Computed values

PET-OMat-S (machine-learned potential) predicts that LaMnZn2 (P4/mmm) has an atomic volume of 20 A^3/atom. GGA-PBEsol predicts that AsAl2BN4 (Cm) has an atomic volume of 9 A^3/atom. GFN1-xTB (tight binding) predicts that diamond-cubic germanium has an atomic volume of 24 A^3/atom. Experimentally, Ge (Fd-3m) has a volume of 22.64 Å³/atom (298 K, diffraction). SCAN gives Al2Ga2P3As (No. 38) an atomic volume of 21 A^3/atom. GGA-PBEsol predicts that SnCO4 (No. 4) has an atomic volume of 11 A^3/atom. GGA-PBEsol gives cubic lutetium dihydride an atomic volume of 10 A^3/atom. Measurements on it find a volume of 10.62 Å³/atom (diffraction). MACE-MPA-0 (machine-learned potential) gives MgSnCd2O4 (No. 99) an atomic volume of 15 A^3/atom. PET-OMat-S+D3(BJ) (machine-learned potential) gives Al2NP (R3m) an atomic volume of 15 A^3/atom. GGA-PBEsol predicts that CuPtOSe (No. 160) has an atomic volume of 14 A^3/atom. MACE-MPA-0 (machine-learned potential) gives TiNb2Mo5 (Cm) (-0.8% biaxial strain in the (001) plane) an atomic volume of 16 A^3/atom. GGA-PBE gives GaAlMn6C2 (No. 225) (+1.6% uniaxial deformation along [111]) an atomic volume of 11 A^3/atom. GGA-PBE predicts that Mo5WN6 (No. 12) has an atomic volume of 10 A^3/atom.